Calculated properties

compound; symmetry; case; method; remark; result; expt.
orthorhombic Ba3Ti2O7; Fmm2, no. 42; ε_biax = -1% in the (001) plane; GGA-PBEsol; -; volume 13.8 Å³/atom; -
SnTiMoSe6; Cm; -; LDA; -; formation energy -0.61 eV/atom; -
orthorhombic BaSrAl8; Cmmm, no. 65; uniaxial strain ∥ [100]: -1.6%; GGA-PBE; -; "lattice constant a 6.285 Å; lattice constant b 11.33 Å; lattice constant c 6.401 Å; density 3.212 g/cm³; mean distance to the nearest neighbour 2.826 Å; shortest distance from Sr to its first shell of neighbours 3.412 Å"; -
NbSbO5; Cc; -; GGA-PBE; -; "lattice constant a 13.08 Å; lattice constant b 4.882 Å; lattice constant c 5.509 Å; density 5.710 g/cm³; mean distance to the nearest neighbour 1.924 Å; β of the conventional cell 103.0 °"; -
orthorhombic PtNiGe2; Pmc21, no. 26; ε_biax = +3.6% in the (001) plane; SCAN; -; density of states within about 0.2 eV of the Fermi level 0.356 states/eV per atom; -
LaYAl2O6; R32; -1% uniaxial strain along [0001]; GGA-PBE; -; "energy relative to the unstrained cell 1.166 meV/atom; uniaxial stress, positive in tension -3.340 GPa"; -
orthorhombic CrWB2; Amm2, no. 38; ε_biax = -1.2% in the (100) plane; GGA-PBEsol; -; "density of states within about 0.2 eV of the Fermi level 0.543 states/eV per atom; mean Fermi velocity 4.316 10⁵ m/s; mean in-plane stress, positive in tension -8.348 GPa"; -
monoclinic NaLiAs2Se4; Cm, no. 8; uniaxial strain ∥ [010]: +1%; LDA; -; mean electron effective mass 0.11 m_e; -
trigonal ScAlN2; P3m1, no. 156; -; HSE06; -; calculated band gap 4.36 eV; -
orthorhombic LaTbFeO4; Cmc21, no. 36; -; PBE+U; -; "lattice constant a 5.443 Å; lattice constant b 12.23 Å; lattice constant c 5.837 Å"; -
trigonal Ga5InN6; P3m1, no. 156; -; HSE06@PBE; -; calculated band gap 1.95 eV; -
tetragonal Ca2ZrTiO6; I4/m, no. 87; -; GGA-PBE; -; calculated smallest direct gap 2.865 eV; -
InBP2; R3m; -; GGA-PBE; -; density of states within about 0.2 eV of the Fermi level 0.054 states/eV per atom; -
clinopyroxene MgGeO3; -; uniaxial strain ∥ [001]: +3.6%; HSE06@PBE; -; calculated smallest direct gap 4.489 eV; unstrained MgGeO3 (Pbca): optical gap = 5.68 eV (polycrystal, 295 K, diffuse reflectance)
monoclinic Pd2SiGe; P21, no. 4; uniaxial strain ∥ [010]: -3%; GGA-PBEsol; doubtful: it relaxed to a cell whose proportions differ from the given one's by over 8%; volume 14.9 Å³/atom; -
tetragonal Al2Cu; P4/mmm, no. 123; -; GGA-PBEsol; doubtful; mean Fermi velocity 10.18 10⁵ m/s; -